Calculated properties

ScHf2Ir2PtSb3 [P3m1]
functional: r2SCAN
formation energy: -1.12 eV/atom

Ta4CN3 [P-6m2, hexagonal]
functional: G0W0 from r2SCAN
lifetime of electrons at 2 eV by G0W0: 11.9 fs
inelastic mean free path of electrons at 2 eV by G0W0: 6.3 nm
inelastic mean free path of electrons at 5 eV by G0W0: 1.3 nm
lifetime of holes at 2 eV by G0W0: 4.2 fs
inelastic mean free path of holes at 2 eV by G0W0: 1.3 nm

Ca2RhVO6 (calcium rhodium vanadium oxide) [P21/c, monoclinic]
functional: r2SCAN+U
net magnetic moment: 0.00 μB/atom

In2Te3Se2 [Cc, monoclinic]
functional: r2SCAN
formation energy: -0.38 eV/atom

W2SiTeSe5 [P2, monoclinic]
functional: r2SCAN+rVV10
calculated Kane energy of the transition across the least direct gap: 2.46 eV

ordered Pd2OBr0.5Cl1.5 [Imm2, orthorhombic]
functional: r2SCAN
density: 5.28 g/cm³
energy above competing phases: 32 meV/atom
cohesive energy: 3.30 eV/atom

RbNdTe2 (rubidium neodymium telluride) [R-3m, rhombohedral]
functional: r2SCAN+rVV10
remark: 4f moments left out
net magnetic moment: 0.00 μB/atom

TaTiAgBaO6 [F-43m, cubic]
functional: HSE06
calculated band gap: 3.11 eV

Mg2Mo3O8 (magnesium molybdenum oxide) [P63mc, hexagonal]
functional: HSE06
volume: 10.9 Å³/atom
expt.: volume = 10.93 Å³/atom (293 K, diffraction)

ordered Ba0.25Sr0.75SbSe2F [P1, triclinic]
functional: DD-r2SCANH with spin-orbit coupling
calculated band gap: 1.59 eV

Hf3Co [Cmcm]
functional: r2SCAN
density: 12.87 g/cm³
energy above competing phases: 49 meV/atom
cohesive energy: 6.11 eV/atom
states at Fermi level: 0.97 per eV per atom

CoCuAl3 [P3m1], spin-orbit: if heavy
functional: phonons alone in r2SCAN, at 300 K
phonon-limited resistivity at 300 K: 12.32 μΩ cm
mean free path of electrons at 300 K in r2SCAN, with any correction for spin-orbit coupling: 20.9 nm

NbTlO2F2 [P31m, trigonal]
functional: HSE06
calculated least direct gap: 4.68 eV

Ag5Pb2O6 (silver lead oxide) [P-31m, trigonal]
functional: r2SCAN
phonon-limited resistivity at 300 K: 49.0 μΩ cm

Rb2CaSn [P63/mmc]
functional: HSE06+D3
volume: 41.9 Å³/atom

Li3In2AlTe6 (lithium indium aluminum telluride) [I-42d, tetragonal], (103) facet
functional: r2SCAN
surface energy: 0.37 J/m2

trirutile Al2TeO6, temperature: 300, grain: 20
functional: Boltzmann equation in r2SCAN
mean lattice thermal conductivity at 300 K by the Boltzmann equation in r2SCAN: 32.72 W/(m K)
lattice thermal conductivity in its worst direction at 300 K by the Boltzmann equation in r2SCAN: 31.03 W/(m K)
ratio of the best direction's lattice thermal conductivity to the worst's at 300 K by the Boltzmann equation in r2SCAN: 1.16
mean width of the phonons, as a share of their frequency, at 300 K by the Boltzmann equation in r2SCAN: 0.61 %
share of the lattice thermal conductivity that is tunnelling between modes at 300 K by the Boltzmann equation in r2SCAN: 1.23 %
mean lattice thermal conductivity in r2SCAN at 300 K in grains of 20 nm: 9 W/(m K)

distorted perovskite strontium hafnium sulfide, wavelength: 248
functional: HSE06 with independent particles
absorption coefficient at 248 nm on HSE06's bands: 85.52 per μm
electronic permittivity by independent particles on HSE06's bands: 6.68

Bi2Te3 [R-3m]
functional: HSE06+D3
calculated band gap: 0.63 eV
expt.: band gap = 0.15 eV (0 K)

MgSc5B4N4 [R-3m, rhombohedral]
functional: phonons alone in PBEsol, at 300 K
mean free path of electrons at 300 K: 15.0 nm

Fe2MoO6 (iron molybdenum oxide) [Pbcn, orthorhombic]
functional: r2SCAN+U
lowest optical vibration at Γ: -33 cm⁻¹

LiYSnTe3 (lithium yttrium tin telluride) [Imm2, orthorhombic]
functional: r2SCAN+rVV10
formation energy: -1.08 eV/atom

eta-Sn4Au [Ccce, orthorhombic]
functional: PBEsol
density: 8.96 g/cm³
energy above competing phases: -11 meV/atom
states at Fermi level: 0.46 per eV per atom
expt.: Sn4Au (Aea2): density = 8.931 g/cm³ (297.8 K, specific gravity of alloy at this composition)

Ca3YO4 [C2/m]
functional: r2SCAN
contrast of the reflectance between polarisations at 633 nm: 32 points
mean ε2 of the transitions between bands from 800 to 2500 nm: 1.4
mean absorption of a small sphere in water from 700 to 1350 nm: 52.1 μm² per μm³
mean absorption of a small sphere in water from 400 to 700 nm: 9.6 μm² per μm³